Computed values

In experiments on CsB3O5 (P212121), the volume is 13.35 Å³/atom (diffraction). Calculations on CsB$_3$O$_5$ (cesium triborate) in P2$_1$2$_1$2$_1$ with MS2 yield a cell volume per atom of 14 Å3/atom.

When IrSn2 (Fm-3m) is measured, a = 6.338 Å (fluorite type). Calculations on IrSn2 in Fm-3m with r²SCAN yield a lattice parameter along the a axis of 6.368 Å.

Measurements on Rh2O3 (R-3c) find a band gap of 1.4 eV (I). Calculations on Rh2O3 in R-3c (on the r2SCAN structure) with B3LYP yield a calculated band gap of 2.8 eV.

Experimentally, K2FeGe3Se8 (P21) has a volume of 28.22 Å³/atom (153 K, diffraction). Calculations on K2FeGe3Se8 in P21 with vdW-DF3-opt2 yield a cell volume per atom of 28 Å3/atom.

Experiment gives CdSiP2 (I-42d) a = 5.678, c = 10.423 Å (tetragonal). With HSE06+D3, we obtain for CdSiP2 in I-42d a lattice parameter along the a axis of 5.625 Å and a c of 10.350 Å.

In experiments on Sr(Y0.5Ta0.5)O3 (alloy, perovskite), the static permittivity is 28 (ceramic, microwave frequency). With r²SCAN+D4, we obtain for Sr$_2$YTaO$_6$ (strontium yttrium tantalate) in P2$_1$/c a static ε$_r$ of 26.

Experiment gives Na2S (Fm-3m) a formation enthalpy of -374.47 kJ/mol (298 K). Calculations on antifluorite Na2S in Fm-3m with BEEF-vdW, with its ensemble's spread yield a formation energy of -1.1 eV atom⁻¹.

With rVV10, we obtain for CuSe3Br in Pmna a modulus of elasticity in shear (isotropic) of 11.7 GPa, an isotropic Young's modulus of 30.3 GPa, a ν (polycrystalline) of 0.293, a C11 of 72.2 GPa, a C12 of 13.8 GPa and a C13 of 24.1 GPa.

When ICl (P21/c) is measured, the formation enthalpy is -8.4 kcal/mol (298 K). With SCAN, we obtain for ICl (iodine monochloride) in P2$_1$/c a formation energy of -0.2 eV atom⁻¹.

Experimentally, SnGeS3 (P21/c) has a band gap of 2.23 eV. Calculations on SnGeS$_3$ in P2$_1$/c (on the r2SCAN+rVV10 structure) with G0W0 from r²SCAN yield a calculated band gap of 2.6 eV.

In experiments on V2O5 (Pmmn), the smallest direct gap is 2.3 eV (powder, diffuse reflectance). With HSEsol, we obtain for alpha-vanadium pentoxide a calculated E$_g$ (direct) of 3.92 eV.

Experiment gives LaN (Fm-3m) a = 5.3 Å (NaCl type). With vdW-DF2, we obtain for rock-salt LaN in Fm-3m a lattice parameter along the a axis of 5.414 Å.

Calculations on Li3NiCoMnO6 in C2 with AM05 yield a lattice parameter along the a axis of 4.921 Å, a b lattice parameter of 8.557 Å, a c of 4.991 Å and a ∠(a, c) of 109.30 degrees.

With PBE, we obtain for wurtzite-derived beryllium silicon nitride a C33 of 502 GPa, a C44 of 154 GPa and a C66 of 180 GPa.

When UB4 (P4/mbm) is measured, the volume is 9.96 Å³/atom (diffraction). With HSEsol, we obtain for UB$_4$ (uranium tetraboride) in P4/mbm a cell volume per atom of 10 Å3/atom.

With revPBE+D3, we obtain for Mn$_3$Sm$_2$Sb$_4$S$_{12}$ in C2/m (remark: D3 may have made this false) a formation energy of -1.0 eV atom⁻¹.

Calculations on C15 Fe$_2$Lu in Fd$\bar{3}$m with HSE06+D3 yield a formation energy of 0.0 eV atom⁻¹.

As measured, GaF3 (R-3c) has a band gap of 9.8 eV. With HSE06, we obtain for GaF3 in R-3c a calculated band gap of 7.5 eV.

When NdScO3 (Pnma) is measured, the static permittivity is 27 (perovskite, polycrystal). Calculations on orthorhombic perovskite neodymium scandate with PBE0 yield a static ε$_r$ of 23.

Experimentally, Na2B8O13 (P21/c) has a volume of 10.47 Å³/atom (diffraction). With r²SCAN+D3, we obtain for Na$_2$B$_8$O$_{13}$ (disodium octaborate) in P2$_1$/c a cell volume per atom of 10 Å3/atom.

In experiments on SrB4O7 (Pmn21), a = 10.706, b = 4.431, c = 4.237 Å (diffraction, on the paper's own axes). With r²SCAN+rVV10, we obtain for SrB$_4$O$_7$ (strontium tetraborate) in Pmn2$_1$ a lattice parameter along the a axis of 10.679 Å, a b lattice parameter of 4.416 Å and a c of 4.226 Å.

Calculations on post-perovskite PtCaO$_3$ with SCAN yield a formation energy of -1.9 eV atom⁻¹.

In the lab, Fe2B (I4/mcm) shows an ordered moment of 1.9 μB (tetragonal CuAl2-type, for Fe). Calculations on tetragonal diiron boride with rVV10 yield a spin magnetic moment μ$_S$ on the iron atom of 1.80 Bohr magnetons.

With PBEsol, we obtain for wolframite-type zinc tungstate an electronic part of the relative permittivity (ε$_{el}$) of 5.43.

Calculations on K4Ge(P2S6)2 in C2/c with PBE0 yield a formation energy of -0.7 eV atom⁻¹.

With B3LYP, we obtain for KSb$_5$S$_8$ in Pc (remark: it relaxed far from the starting structure) a cell volume per atom of 33 Å3/atom.

In the lab, InCsCl3 (I4/m) shows an optical gap of 3.0 eV (charge-ordered distorted double perovskite, 300 K, optical absorbance). With BEEF-vdW, we obtain for InCsCl$_3$ in I4/m a calculated E$_g$ (direct) of 2.35 eV.

When Y3Al5O12 (Ia-3d) is measured, the volume is 10.77 Å³/atom (293 K, diffraction). With r²SCAN+rVV10, we obtain for yttrium aluminum garnet (YAG) a cell volume per atom of 11 Å3/atom.

With r²SCAN, we obtain for perovskite dysprosium orthoferrite (remark: in its own antiferromagnetic order; 4f moments left out) a total magnetic moment per atom of 0.0 Bohr magnetons per atom.

Calculations on B1 chromium nitride with HSE06 yield a TO(Γ) frequency of 416 1/cm.

In experiments on Bi4Pd3Ce3 (I-43d), a = 10.052 Å (X-ray diffraction). With revPBE, we obtain for Bi$_4$Pd$_3$Ce$_3$ in I$\bar{4}$3d a lattice parameter along the a axis of 10.136 Å.

Experimentally, YCd4O(BO3)3 (Cm) has a volume of 11.94 Å³/atom (293 K, diffraction). Calculations on YCd4O(BO3)3 in Cm with vdW-DF2 yield a cell volume per atom of 13 Å3/atom.